{"formula": "PrNi2", "sg": "Fd-3m", "xc": "GGA-PBEsol", "cell length a [Å]": 7.051, "expt.": "a = 7.29 Å (C15 Laves (MgCu2 type))"}
{"formula": "La2Pd2Te", "sg": "P4/mbm, #127", "xc": "mBEEF", "density of electronic states g(E) within roughly 0.2 eV on either side of the Fermi level [states/eV per atom]": 0.322}
{"formula": "beta-B3Si", "case": "selenium dopant on a silicon site (SeSi) (site 1 of 2), 1 in 16", "xc": "LDA", "remark": "doubtful: it includes the strain energy of another functional's geometry", "substitution energy [eV]": 0.43}
{"formula": "Cu2PSe4", "sg": "I-42m", "xc": "MS-B86bl", "density of electronic states g(E) within roughly 0.2 eV on either side of the Fermi level [states/eV per atom]": 0.855}
{"formula": "Ag2CdSiSSe3", "sg": "Cm", "case": "(010) surface, 8.2 Å film", "xc": "GGA-PBEsol", "conduction band minimum below the vacuum level [eV]": 4.42}
{"formula": "pyrite-type PdN2", "sg": "Pa-3", "case": "O substituting for N, 1 in 32", "xc": "r²SCAN", "cell length a [Å]": 5.009, "mean separation between the doped site and its nearest neighbour (NN) [Å]": 1.315, "ΔV_atom/V_atom [%]": -0.456}
{"formula": "Ag6InSb", "sg": "Pmm2, #25", "xc": "r²SCAN", "cell length a [Å]": 4.842, "cell length b [Å]": 6.003, "c [Å]": 5.204}
{"formula": "KGeF3", "sg": "P21/m", "case": "(100) surface, 13.5 Å film", "xc": "GGA-PBEsol", "theoretical minimum direct band gap [eV]": 3.467}
{"formula": "AgCu4AuSn2", "sg": "Amm2", "case": "Zn substituting for Ag, 1 in 4", "xc": "GGA-PBEsol", "substitution energy [eV]": -0.11}
{"formula": "Ni2AgSn", "sg": "Ama2, #40", "xc": "WC", "density of electronic states g(E) within roughly 0.2 eV on either side of the Fermi level [states/eV per atom]": 0.665}
{"formula": "ZrCuSi2", "sg": "P4/nmm, #129", "xc": "LDA", "density of electronic states g(E) within roughly 0.2 eV on either side of the Fermi level [states/eV per atom]": 0.431}
{"formula": "Au4Ag", "sg": "I4/mmm", "case": "In substituting for Ag, 1 in 5", "xc": "r²SCAN", "⟨d⟩ from the doped site to its 12 NNs [Å]": 2.929, "ΔV_atom/V_atom [%]": 0.911}
{"formula": "AlB3N2P2", "sg": "Cm, #8", "case": "free-standing 2D crystal, 1 layer", "xc": "HSE06+D3", "fraction of incident light absorbed by the unsupported film at 589 nm [%]": 0.000, "fraction of incident light absorbed by the unsupported film at 193 nm [%]": 12.18}
{"formula": "Nb2Co3Ag", "sg": "Ama2", "xc": "r²SCAN", "cell length a [Å]": 7.799, "cell length b [Å]": 8.312, "c [Å]": 5.126, "theoretical density [g/cc]": 9.405, "nearest-neighbor distance averaged over all atoms [Å]": 2.441, "minimum distance between any two atoms [Å]": 2.373}
{"formula": "CdHgSSe", "sg": "Pm", "case": "Mg substituting for Cd (site 1 of 2), 1 in 8", "xc": "GGA-PBEsol", "substitution energy [eV]": -1.39}
{"formula": "TiCo2Sn", "sg": "P4/mmm, #123", "case": "(110)-oriented surface, 4.3 Å film", "xc": "LDA", "magnetic moment [μ_B/atom]": 0.00}
{"formula": "Ba2SrCaS4", "sg": "P2/m", "xc": "GGA-PBEsol", "enthalpy of formation [eV/atom]": -2.16}
{"formula": "MgLa2TiO6", "sg": "C2/m, #12", "xc": "HSE06", "theoretical largest energy gap near the Fermi level [eV]": 4.977, "theoretical gap between the highest occupied and lowest unoccupied levels [eV]": 4.977}
{"formula": "ZrSeTe", "case": "bismuth dopant on a selenium site (BiSe) in a sheet, 1 in 12", "xc": "MS-PBEl", "remark": "doubtful", "workfunction [eV]": 5.08}
{"formula": "BaBi3", "sg": "Pm-3m", "case": "(311) surface, 7.6 Å film", "xc": "r²SCAN", "E_surf [J/m²]": 0.33}
{"formula": "B20 nickel monosilicide", "sg": "P213, #198", "case": "cadmium dopant on a silicon site (CdSi), 1 in 16", "xc": "HSE06", "remark": "doubtful: it includes the strain energy of another functional's geometry", "substitution energy [eV]": 0.33}
{"formula": "SrCaMg8Ge6", "sg": "I4/mmm, #139", "xc": "HSE03", "remark": "doubtful: it includes the strain energy of another functional's geometry", "mixing energy relative to SrMg4Ge3 and CaMg4Ge3 in the P4/mmm structure [meV per atom]": 0.938}
{"formula": "K2NaInBr4", "sg": "P2/m", "case": "neutral Na vacancy, 32-atom cell", "xc": "HSE06", "theoretical largest energy gap near the Fermi level [eV]": 3.346, "theoretical gap between the highest occupied and lowest unoccupied levels [eV]": 0.000, "net spin magnetisation per cell [Bohr magnetons]": 1, "maximum spin magnetic moment on a single atom [Bohr magnetons]": 0.097}
{"formula": "RbBi2Br7", "sg": "P-1, #2", "case": "(010)-oriented surface, 9.1 Å film", "xc": "PET-MAD-S 1.6 (machine-learned potential)", "E_surf [J/m²]": 0.07}
{"formula": "ScInZnSe3", "sg": "P21/m", "case": "(010) surface, 7.7 Å film", "xc": "r²SCAN", "theoretical E_gap [eV]": 1.58}
{"formula": "Hf2VPtN", "sg": "P4/mmm, #123", "case": "neutral hafnium-on-vanadium antisite defect (Hf_V), 30-atom cell", "xc": "r²SCAN", "density of electronic states g(E) within roughly 0.4 eV on either side of the Fermi level [states/eV per atom]": 0.471, "spin polarisation near the Fermi level [%]": -14.42, "net spin magnetisation per cell [Bohr magnetons]": 5.521, "maximum spin magnetic moment on a single atom [Bohr magnetons]": 1.321}
{"formula": "TaPtAl", "sg": "F-43m, #216", "case": "neutral aluminum vacancy (VAl), 24-atom cell", "xc": "optB86b-vdW", "theoretical gap between the highest occupied and lowest unoccupied levels [eV]": 0.000}
{"formula": "Na2IrO4", "sg": "C2/m, #12", "case": "(001)-oriented surface, 10.4 Å film", "xc": "GGA-PBEsol", "workfunction [eV]": 4.32}
{"formula": "KNa2CrO4", "sg": "I-42m", "case": "(100) surface, 5.7 Å film", "xc": "HSE06", "magnetic moment [μ_B/atom]": 0.12}
{"formula": "zirconium pentatelluride", "sg": "Cmcm, #63", "xc": "r²SCAN+rVV10", "cell length a [Å]": 4.014, "cell length b [Å]": 14.80, "c [Å]": 13.77, "theoretical density [g/cc]": 5.922, "nearest-neighbor distance averaged over all atoms [Å]": 2.888, "avg. distance from Zr to its 8 NNs [Å]": 2.980, "expt.": "a = 3.987, b = 14.53, c = 13.724 Å (on the paper's own axes), density 6.079 g/cm³ (298 K, pycnometry)"}
{"formula": "Mg2CuInSe4", "sg": "Cm, #8", "case": "neutral selenium vacancy (VSe) (next to 1 In and 3 Mg), 32-atom cell", "xc": "r²SCAN+D3(BJ)-ATM", "theoretical gap between the highest occupied and lowest unoccupied levels [eV]": 0.162}
{"formula": "AlB2-type magnesium diboride", "sg": "P6/mmm, #191", "case": "rhenium dopant on a magnesium site (ReMg), 1 in 24", "xc": "GGA-PBEsol", "substitution energy [eV]": -0.68}